Simulation summary

According to PET-OMat-S (machine-learned potential), CuGeSm [Cmcm] has an average volume per atom of 20 Å^3/atom. According to DFT-LDA, MgCd4Se5 [I-4] has an average volume per atom of 27 Å^3/atom. At the PET-MAD-S 1.6 (machine-learned potential) level, B4NiPd7 [Cm] (uniaxial [001] strain of -2.4%) shows an average volume per atom of 12 Å^3/atom. According to rev-vdW-DF2, ClCr2IS2 [Pmm2] has an average volume per atom of 23 Å^3/atom. At the MACE-MPA-0 (machine-learned potential) level, beta′-RuTa (+1% equibiaxial strain in (100)) shows an average volume per atom of 16 Å^3/atom. Experimentally, unstrained RuTa (P4/mmm) has a volume of 15.96 Å³/atom (diffraction). According to HISS, CoCu2In2PtZr2 [P-4m2] has an average volume per atom of 17 Å^3/atom. At the revTPSS level, B1 yttrium mononitride (-1% equibiaxial strain in (111)) shows an average volume per atom of 14 Å^3/atom. Measurements on unstrained YN (Fm-3m) find a volume of 14.65 Å³/atom (diffraction). At the HSE06 hybrid DFT level, Ba2MnO6Te [P4/mmm] shows an average volume per atom of 14 Å^3/atom. When Ba2MnO6Te (Fm-3m) is measured, the volume is 13.91 Å³/atom (diffraction). According to HSE06 hybrid DFT, BaZrPbO5 [C2/c] (-0.5% biaxial strain in the (100) plane) has an average volume per atom of 17 Å^3/atom. According to HSE06 hybrid DFT, Ag12Al5In [P-62m] has an average volume per atom of 17 Å^3/atom. According to r2SCAN meta-GGA, Ag3Cu8 [C2/m] has an average volume per atom of 13 Å^3/atom. At the SevenNet-l3i5 (machine-learned potential) level, MnNi5Al [P4/mmm] (remark: not the ground state) shows an average volume per atom of 12 Å^3/atom. According to HSE06 hybrid DFT, Ag2AuRbS2 [C2/m] (C2/m configuration, 67% heteroatomic pairs) has an average volume per atom of 31 Å^3/atom. According to WC, Sc4CSb2 [I4/mmm] has an average volume per atom of 20 Å^3/atom. According to MEAM (force field), Mn5Ni [Amm2] has an average volume per atom of 12 Å^3/atom. At the optB88-vdW level, AlN4Sc2Y [Pmmm] shows an average volume per atom of 12 Å^3/atom. According to r2SCAN meta-GGA, CaRh3Si2 [P6/mmm] has an average volume per atom of 16 Å^3/atom. At the r2SCAN meta-GGA level, Ag9Cu [P4/m] (+3% equibiaxial strain in (100)) shows an average volume per atom of 17 Å^3/atom. At the r2SCAN meta-GGA level, SnTe3 [P4/nmm] shows an average volume per atom of 32 Å^3/atom. At the r2SCAN+D3(BJ) level, COSe [R3m] shows an average volume per atom of 23 Å^3/atom. At the r2SCAN meta-GGA level, scheelite strontium tungstate [I41/a] (-3.6% equibiaxial strain in (110)) shows an average volume per atom of 14 Å^3/atom. According to DFT (PBEsol), Ag4Au5Zn [P2/m] (uniaxial [100] strain of +1%) has an average volume per atom of 17 Å^3/atom. At the SevenNet-0 (machine-learned potential) level, Ba3Ga3O14SbSi2 [P321] shows an average volume per atom of 15 Å^3/atom. According to DFT (PBEsol), Ni5Pd [P4/mmm] has an average volume per atom of 11 Å^3/atom. According to PET-OMat-S (machine-learned potential), Ca2Cr2Cu2S5Te [Pm] has an average volume per atom of 19 Å^3/atom. According to DFT (PBEsol), AgCl5Mg2 [Cmcm] has an average volume per atom of 22 Å^3/atom. According to DFT (PBEsol), FeMn5Ni8Pt2 [P-1] has an average volume per atom of 12 Å^3/atom. At the MACE-MPA-0 (machine-learned potential) level, Al4As2NP [P-4m2] (remark: doubtful: it relaxed to a cell whose proportions differ from the given one's by over 8%) shows an average volume per atom of 19 Å^3/atom. At the DFT (PBEsol) level, FeRu6Zn [P4/mmm] shows an average volume per atom of 13 Å^3/atom. At the DFT (PBEsol) level, Zr4MoGa3 [I4/mcm] (at 8 GPa) shows an average volume per atom of 17 Å^3/atom. At the DFT (PBEsol) level, dinickel boride (Ni2B) [I4/mcm] shows an average volume per atom of 8 Å^3/atom. In experiments on it, the volume is 8.82 Å³/atom (diffraction). At the DFT (PBEsol) level, Al2W3 [R-3m] shows an average volume per atom of 15 Å^3/atom.